{"compound": "double perovskite Ba2CoMoO6", "system": "pressurized to 10 GPa", "method": "PBEsol+U", "density of states within about 0.2 eV of the Fermi level [states/eV per atom]": 0.419, "spin polarisation near the Fermi level [%]": -100, "largest spin moment on one atom [μB]": 2.729, "expt.": "Ba2CoMoO6 (Fm-3m) at ambient pressure: ordered moment = 2 μB (for Co, 4 K, neutron diffraction)"}
{"compound": "ordered PbZr0.5Ti0.5O3", "space_group": "Pmm2, No. 25", "system": "ε_biax = -1.5% in the (100) plane", "method": "DFT-PBE", "remark": "doubtful", "hole mass (harmonic mean over directions) [m_e]": 0.762}
{"compound": "rock-salt MgSe", "method": "DFT-PBEsol", "shear modulus (Hill average) [GPa]": 44.66, "Young's modulus (Hill average) [GPa]": 109.2, "elastic constant C11 [GPa]": 128.4, "elastic constant C12 [GPa]": 33.96, "elastic constant C44 [GPa]": 43.04}
{"compound": "TiWAl2", "space_group": "Pmmm, No. 47", "system": "shear strain of +4.5% between the [001] and [010] directions", "method": "rev-vdW-DF2", "density of states within about 0.2 eV of the Fermi level [states/eV per atom]": 0.528, "mean Fermi velocity [10⁵ m/s]": 4.126}
{"compound": "KCl", "system": "ε_biax = -1.2% in the (001) plane", "method": "PBE+D3(BJ)", "energy relative to the unstrained cell [meV/atom]": 1.509, "mean in-plane stress, positive in tension [GPa]": -0.672}
{"compound": "ordered Nb0.5Ta0.5N", "space_group": "P-6m2, No. 187", "system": "P-6m2-type order, 25% pairs of dissimilar atoms", "method": "DFT-PBEsol", "density of states within about 0.4 eV of the Fermi level [states/eV per atom]": 0.119}
{"compound": "CoPtNi3Al3", "space_group": "Pm, No. 6", "system": "shear strain of +6.75% between the [001] and [010] directions", "method": "SevenNet-0 (machine-learned potential)", "energy relative to the unstrained cell [meV/atom]": 12.66, "shear stress [GPa]": 4.942}
{"compound": "TlNaTiF6", "space_group": "F-43m, No. 216", "method": "PET-MAD-S 1.6 (machine-learned potential)", "bulk modulus [GPa]": 33}